{"formula": "Ru8GeSi7", "sg": "R3", "xc": "DFT (PBEsol)", "remark": "doubtful: the gap is so narrow that the bands may be inverted", "electron band mass [m_e]": 1.37}
{"formula": "Mo2SeS3", "case": "sheet", "xc": "HSE06@PBE", "remark": "doubtful", "EA [eV]": 3.34}
{"formula": "GeBiSbTe4", "case": "sheet", "xc": "DFT (PBE)", "remark": "doubtful", "IP [eV]": 5.21}
{"formula": "Sb2S3", "case": "freestanding sheet", "xc": "PBE0@PBE", "calculated E_g^dir [eV]": 2.557}
{"formula": "MgZn5O6", "sg": "P3m1, trigonal", "case": "+3% uniaxial strain along [1-100]", "xc": "HSE06@PBE", "calculated E_g^dir [eV]": 2.741}
{"formula": "HfZrN2Br2", "case": "freestanding sheet, +6% uniaxial strain in its plane, at right angles to a shortest lattice vector, other dimensions held", "xc": "DFT (PBEsol)", "hole effective mass (harmonic mean over directions) [m_e]": 1.395, "energy difference ΔE with respect to the unstrained lattice [meV/atom]": 30.88, "uniaxial stress (tension positive) [N/m]": 8.384}
{"formula": "LuSH", "sg": "P4/nmm", "xc": "r²SCAN+rVV10", "bulk modulus K [GPa]": 101}
{"formula": "anatase TiO2", "case": "+0.8% biaxial strain in the (100) plane", "observed": "unstrained TiO2 (I41/amd): volume = 12.01 Å³/atom (diffraction)", "xc": "CHGNet 0.3.0 (machine-learned potential)", "volume per atom [Å3/atom]": 11.8}
{"formula": "CoNiTe2", "sg": "P-3m1", "case": "+2% uniaxial strain along [0001], other dimensions held", "xc": "SevenNet-l3i5 (machine-learned potential)", "remark": "without LO-TO splitting", "highest optical phonon frequency at Γ [1/cm]": 176}
{"formula": "Ta2O5", "sg": "Pmmn", "case": "-2.25% biaxial strain in the (100) plane", "observed": "unstrained Ta2O5 (rhombic): density = 8.2 g/cm³", "xc": "DFT (PBE)", "a-axis lattice constant [angstrom]": 3.933, "lattice parameter b [angstrom]": 12.83, "lattice parameter c [angstrom]": 3.818, "density ρ [g/cm^3]": 7.618, "average nearest-neighbor distance ⟨d_NN⟩ [angstrom]": 1.935, "shortest Ta–neighbor distance in the first coordination shell [angstrom]": 1.898}
{"formula": "LiMgPt4", "sg": "P-6, hexagonal", "xc": "PW91", "remark": "doubtful: it includes the strain energy of another functional's geometry", "formation energy per atom [eV atom⁻¹]": -0.53}
{"formula": "GaBNP", "sg": "P-6m2, hexagonal", "xc": "HSE06@PBE", "calculated VBM–CBM gap [eV]": 1.38}